Calculated properties

Calculations on Cs₂NaCO₃F in C2 with hybrid DFT (HSE06) yield a computed least direct gap of 5.48 eV. Calculations on monoclinic potassium tetrafluoroargentate(II) in P2$_{1}$/c with hybrid DFT (HSE06) yield a computed least direct gap of 3.47 eV. With hybrid DFT (HSE06), we obtain for BaSn2Br6 in P-31m a computed least direct gap of 3.40 eV and a computed band gap with spin-orbit coupling of 3.31 eV. Calculations on monoclinic Mg$_{3}$Li$_{2}$Cl$_{8}$ in C2/m with hybrid DFT (HSE06) yield a computed least direct gap of 6.88 eV. Calculations on tetragonal CdLiRbTe$_{2}$ in I$\bar{4}$m2 with hybrid DFT (HSE06) yield a computed least direct gap of 2.28 eV and a computed band gap with spin-orbit coupling of 2.05 eV. With hybrid DFT (HSE06), we obtain for orthorhombic Si$_{2}$Se in Pmmn a computed least direct gap of 0.20 eV and a computed band gap with spin-orbit coupling of 0.20 eV. Experimentally, MgGeP2 (sphalerite, F-43m) has a band gap of 2.0 eV. Calculations on MgGeP2 in I-42d with hybrid DFT (HSE06) yield a computed least direct gap of 2.11 eV and a computed band gap with spin-orbit coupling of 2.10 eV. Experimentally, V2O3 (monoclinic, C2/c) has an optical gap of 0.66 eV (low-temperature insulating phase). With hybrid DFT (HSE06), we obtain for corundum-type vanadium trioxide in R$\bar{3}$c a computed least direct gap of 1.83 eV. With hybrid DFT (HSE06), we obtain for brannerite-type magnesium metavanadate a computed least direct gap of 4.17 eV. With hybrid DFT (HSE06), we obtain for orthorhombic BaTe$_{2}$O$_{6}$ in Cmcm a computed least direct gap of 3.96 eV and a computed band gap with spin-orbit coupling of 3.38 eV. Measurements on ZrSeS (P-3m1) find a band gap of 1.46 eV (single crystal, n-type, approximate). Calculations on trigonal ZrSeS in P3m1 with hybrid DFT (HSE06) yield a computed least direct gap of 2.05 eV and a computed band gap with spin-orbit coupling of 1.19 eV. Calculations on AgAlTeSe in Cc with hybrid DFT (HSE06) yield a computed least direct gap of 2.10 eV and a computed band gap with spin-orbit coupling of 1.99 eV. Calculations on orthorhombic strontium dihydroxide in Pnma with hybrid DFT (HSE06) yield a computed least direct gap of 6.16 eV. Measurements on MgSiAs2 (I-42d) find an optical gap of 1.83 eV (at an unstated temperature). With r2SCAN+rVV10, we obtain for chalcopyrite MgSiAs2 in I-42d (no spin) a computed least direct gap of 1.42 eV. With hybrid DFT (HSE06), we obtain for tetragonal In$_{2}$GeSe in I$\bar{4}$2d a computed least direct gap of 0.41 eV. Calculations on cubic ZrSr$_{6}$O$_{8}$ in Fm$\bar{3}$m with hybrid DFT (HSE06) yield a computed least direct gap of 5.32 eV.